Crystal & Space group & Case & Theory & Remark & Result & measured \\
\hline
Cu4 Ga1 Hf1 & F-43m & - & PBEsol & - & Drude plasma energy (mean over directions) 4.098 eV; resistivity times mean free path, ρλ (mean over directions) 11.70 10⁻¹⁶ Ω m²; Poisson's ratio (Hill average) 0.428 & - \\
Ge2 Pt1 Si1 Sr1 & Fmm2 & - & PBEsol & - & volume 19.5 Å³ per atom & - \\
β-molybdenum digermanide & I4/mmm & -3.6% uniaxial strain along [100], other dimensions held & PET-MAD-S 1.6 (machine-learned potential) & - & lowest optical phonon at the zone centre (negative if imaginary) 194.1 cm⁻¹ & - \\
Au1 In1 Ni1 Pd1 & Pmmm & - & AM05 & - & energy of formation -0.23 eV per atom & - \\
zinc selenide & - & - & r²SCAN & without LO-TO splitting & top optical phonon 204 cm⁻¹ & highest zone-centre phonon = 205 cm⁻¹ (zinc blende, powder, 300 K, Raman scattering) \\
Ag1 Au1 Pd1 Sr1 & I-4m2 & - & PBEsol & - & lowest optical phonon at the zone centre (negative if imaginary) 67.78 cm⁻¹ & - \\
Br6 Cs1 Hg1 In1 & P312 & on the lattice of CsHgInCl6 & PBEsol & without LO-TO splitting & top optical phonon 205 cm⁻¹ & - \\
cinnabar-type cadmium telluride & - & -1.2% biaxial strain in the (10-10) plane & r²SCANh & - & theoretical smallest direct gap 1.184 eV & unstrained CdTe (sphalerite, F-43m): band gap = 1.5 eV (at Γ) \\
Ag1 Ga1 Pt2 & Fmmm & - & PBEsol & - & volume 15.1 Å³ per atom & - \\
Cu1 I2 Li4 N1 & Immm & - & r²SCAN & - & lowest optical phonon at the zone centre (negative if imaginary) 55.21 cm⁻¹ & - \\
Lu2Zn2AsSbO2 & P4mm & - & LDA & doubtful: it includes the strain energy of another functional's geometry & energy of formation -1.83 eV per atom & - \\
lithium orthotantalate & C2/m & -1% biaxial strain in the (001) plane & LMBJ & - & theoretical smallest direct gap 4.126 eV & unstrained Li3TaO4 (alloy, Fm-3m): smallest direct gap = 4.95 eV (diffuse reflectance) \\
Ga1 K1 S4 Sn1 & I-4 & - & PET-MAD-S 1.6 (machine-learned potential) & - & lowest optical phonon at the zone centre (negative if imaginary) 73.95 cm⁻¹ & - \\
Bi2 Ca1 Zr1 & R-3m & -2.4% uniaxial strain along [1-100] & r²SCAN & - & volume 29.8 Å³ per atom & - \\
Al1 Mg1 Y2 & P4/mmm & - & PBEsol & - & energy of formation -0.29 eV per atom & - \\
Mo1 Se2 Te6 V3 & P3m1 & - & SevenNet-0 (machine-learned potential) & doubtful: it includes the strain energy of another functional's geometry & energy of formation -0.40 eV per atom & - \\
Ga2 Y1 Zn2 & I4/mmm & at 3 GPa & r²SCAN & - & theoretical band gap 0.00 eV & - \\
TaIrPtNi & I-4m2 & - & HSE06 & - & energy of formation -0.66 eV per atom & - \\
MnHfF6 & R-3 & - & r²SCAN & - & largest spin moment on one atom 4.449 μB & - \\
NbRuCu & I4mm & - & r²SCAN+SOC & - & energy of formation -0.13 eV per atom & - \\
SrMgPCl & P3m1 & - & LDA & - & energy of formation -1.56 eV per atom & - \\
Mg4RhCu & P4/mmm & - & r²SCAN-L & - & energy of formation -0.24 eV per atom & - \\
Ga1 Mg1 Pd1 Rh1 & F-43m & - & HSE12s & - & lowest optical phonon at the zone centre (negative if imaginary) 154.2 cm⁻¹ & - \\
Hg1 Sn1 Yb1 & P6_3mc & +2% biaxial strain in the (0001) plane & MACE-MPA-0 (machine-learned potential) & without LO-TO splitting & top optical phonon 120 cm⁻¹ & - \\
Ge1 Ru4 Si1 & P4/mmm & - & HISS & - & density of states within about 0.2 eV of the Fermi level 0.802 states/eV per atom & - \\
CdGeBr6 & R-3 & - & PBEsol & without LO-TO splitting & top optical phonon 200 cm⁻¹ & - \\
NiPdAgIn & Pmmm & - & WC & doubtful & mean Fermi velocity 4.791 10⁵ m/s & - \\
MnP-type platinum monogermanide & Pnma & - & r²SCAN+D3(BJ)-ATM & - & density of states within about 0.2 eV of the Fermi level 0.231 states/eV per atom & - \\
Cd5 Mg1 S2 Te4 & P3m1 & - & PBEsol & - & theoretical band gap 0.18 eV & - \\
beta-tungsten & - & +2.4% biaxial strain in the (110) plane, other dimensions held & EAM (force field) & - & energy relative to the unstrained cell 24.04 meV/atom; mean in-plane stress, positive in tension 10.62 GPa & - \\
Ge3 Si2 Sn1 & I-4m2 & - & PET-OMat-S (machine-learned potential) & without LO-TO splitting & top optical phonon 371 cm⁻¹ & - \\
Mo2 N1 Ti1 & P4/nmm & - & r²SCAN & - & resistivity from phonons at 300 K (in the basal plane) 29.33 μΩ cm; resistivity from phonons at 300 K (along c) 71.41 μΩ cm; electron-phonon coupling constant λ 0.938; electrons' mean free path at 300 K 4.970 nm & - \\